Calculated properties

We ran r²SCAN on Be2CaN2 (I4/mcm) and found that its mass density is 2.69 g cm⁻³, its decomposition energy ΔEd (compound minus competing phases) is 21 meV atom⁻¹ and its cohesive energy of the solid is 5.10 eV/atom. When LiO3Sb (011) (Pnna) (alternative termination) is calculated with r²SCAN, the surface energy is 1.19 J m⁻². We ran r²SCAN on GaHfTi2 (P-3m1) and found that its modulus of rigidity (G) is 67 GPa and its elastic modulus (E) is 169 GPa. We ran r²SCAN on B2 AlIr (Pm-3m) and found that its bulk modulus B0 is 252 GPa. When S3SiSn (P1) is calculated with r2SCAN+rVV10, the mass density is 3.19 g cm⁻³, the decomposition energy ΔEd (compound minus competing phases) is 50 meV atom⁻¹ and the cohesive energy of the solid is 4.10 eV/atom. When Be15Co8Ta6 (Fm-3m) is calculated with r²SCAN, the modulus of rigidity (G) is 129 GPa and the elastic modulus (E) is 317 GPa. When MoO3 (P2/c) is calculated with r2SCAN+U, the V/N is 13.5 Å3/atom. Experimentally, MoO3 (Pnma) has a volume of 12.68 Å³/atom (293 K, diffraction). We ran HSE06 on K6MgSi8 (Pa-3) and found that its theoretical band gap is 2.57 eV. We ran r2SCAN+rVV10 on KNdS2 (R-3m) and found that its modulus of rigidity (G) is 29 GPa and its elastic modulus (E) is 72 GPa. When CN3Ti5 (R3) is calculated with r²SCAN, the formation enthalpy is -1.59 eV/atom. When Ca2O4Pb (Pbam) is calculated with HSE06, the theoretical lowest direct bandgap is 3.13 eV, the bandgap calculated with spin–orbit coupling (SOC) is 2.88 eV, the mass density is 6.06 g cm⁻³ and the decomposition energy ΔEd (compound minus competing phases) is -34 meV atom⁻¹. As measured, it has a band gap of 2.94 eV (orthorhombic, powder). We ran r²SCAN on CNTh (20-1) (C2/m) (remark: on (20−1), N next to Th, H to N and Th) and found that its r2SCAN activation energy for dissociation of adsorbed NH3 is 0.70 eV and its r²SCAN transition state energy for dissociative chemisorption of NH3 is -0.06 eV. We ran r²SCAN on Ag3LiTe2 (101) (P2_1/c) and found that its surface energy is 0.09 J m⁻². We ran r²SCAN on KPt5 (P6/mmm) and found that its mass density is 15.09 g cm⁻³, its cohesive energy of the solid is 5.00 eV/atom and its DOS at the Fermi level is 0.79 per eV per atom. We ran r2SCAN+D4 on the (01-12) surface of GeSi4H2 (P-3m1) and found that its surface energy is 1.10 J m⁻². When Al16Li16Se39Zn8 (11-1) (P1) is calculated with r2SCAN+rVV10, the surface energy is 0.70 J m⁻². When NaNiSi2O6 (C2/c) is calculated with r²SCAN, the theoretical band gap is 0.34 eV. When ordered CuGa0.5Al0.5S2 (101) (I-4) is calculated with r²SCAN, the surface energy is 0.57 J m⁻². We ran r²SCAN on N11NaNb4Sc2Ti4 (0001) (P-3m1) (slab: large) and found that its r2SCAN-calculated oxygen adsorption energy ΔE_O is 2.03 eV. When Ni4P4Y (101) (P4/mmm) (treated as non-magnetic) is calculated with r²SCAN, the surface energy is 1.18 J m⁻². We ran PBEsol on BaBiO3 (P-1) and found that its mass density is 7.83 g cm⁻³, its decomposition energy ΔEd (compound minus competing phases) is 54 meV atom⁻¹ and its DOS at the Fermi level is 0.07 per eV per atom. Measurements on BaBiO3 (orthorhombic) find a density of 7.88 g/cm³. We ran r2SCAN+U on MgO4SiV (P4_122) and found that its net magnetic moment μ is 0.00 Bohr magnetons per atom. We ran r2SCAN+rVV10 on ordered CoTeBr0.5Cl0.5 (Pmm2) and found that its largest atom-resolved magnetic moment is 0.51 Bohr magnetons, its magnetization is 0.00 T, its spin polarization ratio at the Fermi energy (absolute value) is 0.00 % and its energy gain of the FM state over the most stable alternative spin configuration is -11 meV per magnetic atom. We ran r2SCAN+U on Ca4Ni3O28P8Sc (P1) (remark: the magnetic order is undecided) and found that its largest atom-resolved magnetic moment is 1.74 Bohr magnetons, its magnetization is 0.07 T and its energy gain of the FM state over the most stable alternative spin configuration is -1 meV per magnetic atom. When CLu5Si3 (P6_3/mcm) is calculated with r²SCAN, the net magnetic moment μ is 0.00 Bohr magnetons per atom. We ran r2SCAN+U on MnO5Te (P2_1/c) and found that its formation enthalpy is -1.29 eV/atom. When GaIn2N3 (Cmc2_1) is calculated with a fit to the RPA's screening (on r2SCAN's bands), the inverse screening length μ is 1.33 Å⁻¹. We ran r²SCAN on GeN4Ti2 (100) (Fd-3m) and found that its surface energy is 1.72 J m⁻². When BiNi5SeTa (Cmmm) is calculated with r2SCAN+rVV10, the mass density is 10.11 g cm⁻³, the cohesive energy of the solid is 5.00 eV/atom and the DOS at the Fermi level is 0.499 per eV per atom. When BaNiO3 (R32) is calculated with r2SCAN+U, the net magnetic moment μ is 0.00 Bohr magnetons per atom. When N8Zr7 (Fmm2) is calculated with r²SCAN, the V/N is 12.7 Å3/atom. We ran r²SCAN on BiLaMg6O9 (P2_1/m) and found that its mass density is 5.28 g cm⁻³, its decomposition energy ΔEd (compound minus competing phases) is 90 meV atom⁻¹ and its cohesive energy of the solid is 5.23 eV/atom.